Calculated properties

| Formula | Symmetry | Case | Theory | Remark | Result | measured |
|---|---|---|---|---|---|---|
| Ti2Rh | Fd-3m | - | PET-OMat-S (machine-learned potential) | - | lowest zone-center optical phonon frequency (negative if imaginary) -138.6 1/cm | - |
| ZrRuTe | F-43m | +2.4% [111] uniaxial strain, lateral dimensions fixed | HSE06 | - | theoretical VBM–CBM gap 1.66 eV | - |
| SrZn2F6 | P-31m | +2% uniaxial deformation along [1-100] | MN15-L | - | theoretical VBM–CBM gap 4.60 eV | - |
| CdZn3O4 | R3m | - | rMGGAC | - | theoretical VBM–CBM gap 0.61 eV | CdZn3O4 (alloy, P63mc): band gap 2.46 eV (film, near-band-edge luminescence) |
| Mg2As2S4BrCl | Cm | - | HSE06 | - | theoretical lowest direct band-gap energy E_dir 2.167 eV; mh* (harmonic average over directions) 1.929 mₑ; modulus of rigidity (Hill average) 18.30 GPa; E_Hill 43.26 GPa; VRH Poisson's ratio 0.182; polycrystalline longitudinal sound velocity 3.814 km s⁻¹ | - |
| Au2CrInO4 | C2/m | - | PBEsol+U | not the ground state | total magnetic moment per atom 0.00 μB per atom | - |
| BeZn2CdSeTe3 | Pm | pressurized to 2 GPa | r2SCAN | - | lowest zone-center optical phonon frequency (negative if imaginary) 35.01 1/cm; average high-frequency dielectric constant 7.259; mean long-wavelength refractive index 2.694 | - |
| Hg4SeS2Te | Pm | - | SevenNet-l3i5+D3(BJ) (machine-learned potential) | - | max. Γ phonon freq. (computed cell) 287.1 1/cm; alloy formation enthalpy from the Amm2 parent compounds Hg4S3Te and Hg4Se3Te -2.845 meV atom⁻¹ | - |
| hafnium(IV) oxide | C2/m | - | PET-OMAD-S (machine-learned potential) | - | modulus of rigidity (Hill average) 54.32 GPa; E_Hill 147.9 GPa; VRH Poisson's ratio 0.362; polycrystalline longitudinal sound velocity 5.542 km s⁻¹; polycrystalline transverse sound velocity 2.581 km s⁻¹; Debye temperature from elastic constants 356.6 K | HfO2 (P21/c): shear modulus 109.2 GPa (powder, sonic resonance at room temperature), Debye temperature 484 K (polycrystal, from elastic constants, from sonic-resonance elastic moduli); HfO2 (monoclinic, P21/c): Young's modulus 240 GPa (298 K); HfO2 (phase not stated): Poisson's ratio 0.2 |
| SrIn2I4 | C2/m | - | HSE06 | - | average volume per atom 46.7 Å3/atom | - |
| InB4PSb4 | I-4 | - | PBEsol | - | average volume per atom 18.7 Å3/atom | - |
| B20 RuGe | P213 | - | HSE06 | - | theoretical VBM–CBM gap 0.62 eV | band gap 0.15 eV (B20 cubic, ceramic, electrical resistivity) |
| BaZnAsF | P4/nmm | - | PBEsol | - | average volume per atom 20.7 Å3/atom | - |
| TiTe2S | P21/m | - | HSE06+D3(BJ) | - | ΔHf -0.85 eV atom⁻¹ | - |
| Al6As5N | P31m | - | optB86b-vdW | doubtful: it includes the strain energy of another functional's geometry | ΔHf -0.57 eV atom⁻¹ | - |
| TiZn2Si | P4/mmm | biaxially strained by +2% in the (001) plane, cell otherwise fixed | SOGGA | - | theoretical VBM–CBM gap 0.00 eV | - |